Computed values

Calculations on an indium dopant on a palladium site in La2Pd2O5 (lanthanum palladium oxide) (P42/m) (1 out of 8) with HSE06 hybrid DFT yield a lattice constant a of 6.715 Å, a lattice constant c of 5.669 Å, a mean distance from the doped site to its 4 nearest neighbours of 2.119 Å and a change in volume per atom of 1.725 %. Calculations on In3Ga3As4Sb2 (Pmm2) with r2SCAN meta-GGA yield a lattice constant a of 4.264 Å, a lattice constant b of 4.267 Å and a lattice constant c of 18.21 Å. With MS0, we obtain for a lutetium dopant on a scandium site in Sc2TiB6 (scandium titanium boride) (P-31m) (1 out of 12) a density of states within about 0.4 eV of the Fermi level of 0.251 states/eV per atom. With HISS, we obtain for the (010) surface plane of SrZn2F6 (strontium zinc fluoride) (C2/m) (thickness t = 8.0 Å) an ionization potential of 9.76 eV. With HSE06 hybrid DFT, we obtain for the (100) surface of Na2Tl3Br5 (C2/m) (12.7 Å film) a mean distance to the nearest neighbour of 3.009 Å, a distance between the film's outermost nuclei of 11.55 Å and a shortest distance between two atoms of 2.840 Å. Calculations on D019 WIr3 with PET-OMAD-S (machine-learned potential) yield a volume of 14.3 Å³ per atom. As measured, it has a volume of 14.35 Å³/atom (diffraction). Calculations on a magnesium dopant on a tin site in fluorite-type PtSn2 (1 out of 16) with r2SCAN meta-GGA yield a density of states within about 0.4 eV of the Fermi level of 0.281 states/eV per atom. With MACE-MPA-0 (machine-learned potential), we obtain for intermetallic Ru3Co2Ni2 (R-3m) (remark: without LO-TO splitting) a top optical phonon of 250 cm⁻¹. Calculations on Ti5PtZn2 (C2/m) with TM yield a density of states within about 0.4 eV of the Fermi level of 1.185 states/eV per atom. Calculations on a (010)-oriented film of VNi2Ge (vanadium nickel germanide) (ca. 8 Å thick, in the ordered crystal's own setting) with rev-vdW-DF2 yield a work function of 4.81 eV. With BLYP, we obtain for the (110) surface of LaNiBi (F-43m) (11.7 Å film) a surface energy of 0.62 J/m². Calculations on a lithium dopant on a ruthenium site in intermetallic Ru2Al3 (I4/mmm) (25% Li-doped) with HSE12 yield a density of states within about 0.4 eV of the Fermi level of 0.231 states/eV per atom. With HSE06 hybrid DFT, we obtain for the In2SnTeO8(010) surface (Cmmm) (thickness t = 3.5 Å) a surface energy of 0.74 J/m². With HSE03, we obtain for Sn substituting for In in Ag5ZnIn (P4/mmm) (1 in 4) a density of states within about 0.4 eV of the Fermi level of 0.311 states/eV per atom. Calculations on PrNiO2 (P4/mmm) with HSE06 hybrid DFT (remark: doubtful) yield a largest spin moment on one atom of 1.913 μB. With rigid-ion Morse (force field), we obtain for Ni4SnSiO8 (F-43m) a transverse speed of sound in a polycrystal of 3.244 km/s and an elastic Debye temperature of 494.2 K. With HSE06 hybrid DFT, we obtain for the (100) surface plane of Y2ScGe2 (yttrium scandium germanide) (P4/mbm) (thickness t = 7.3 Å) a theoretical band gap of 0.00 eV. With DFT (PBEsol), we obtain for Ba2MgAl3Ge4 (barium magnesium aluminum germanide) (C222) a density of states within about 0.4 eV of the Fermi level of 0.300 states/eV per atom. With r2SCAN+D4, we obtain for neutral interstitial selenium in Ca2Al2Se5 (calcium aluminum selenide) (P-3m1) (supercell size: 36 atoms, reference: pure elements) (remark: doubtful: it includes the strain energy of another functional's geometry) a defect formation energy of 1.49 eV. With PET-OMat-S (machine-learned potential), we obtain for the intermetallic Ca5ZnIn4(110) surface (P4/mmm) (thickness t = 8.0 Å) (remark: doubtful: the cells may differ in a second way, such as a distortion that only some of them made, so their differences needn't come from the stated change) a surface energy of 0.58 J/m². Calculations on K2CdGeSe4 (I-42m) with PBEsol+D3(BJ) (remark: doubtful: it includes the strain energy of another functional's geometry) yield an energy of formation of -0.82 eV per atom. With HISS, we obtain for TiTe5 (Cmcm) (remark: doubtful) a density of states within about 0.4 eV of the Fermi level of 0.117 states/eV per atom. With HSE06 hybrid DFT, we obtain for BaCuCrTe3 (barium copper chromium telluride) (P21/m) a net moment of 0.50 μB per atom. Calculations on Zr3Ta4C7 (P1) with r2SCAN+SOC yield a density of states within about 0.4 eV of the Fermi level of 0.259 states/eV per atom.